Calculated properties

* PuCuAl in Imma: r2SCAN meta-GGA bulk modulus 82 GPa
* tetragonal Ti₂CN in P4/mmm: DFT (PBEsol) rigidity modulus 213 GPa, Young's modulus of elasticity 512 GPa [observed: Ti2CN (alloy, Fm-3m): Young's modulus 430 GPa (sound velocity)]
* triclinic Cu₉Si₂O₁₁N in P1, (011̄)-oriented surface: r2SCAN meta-GGA (remark: may be polar) surface energy per unit area 0.42 J/m2
* B-Nb₂O₅: r2SCAN meta-GGA bulk modulus 122 GPa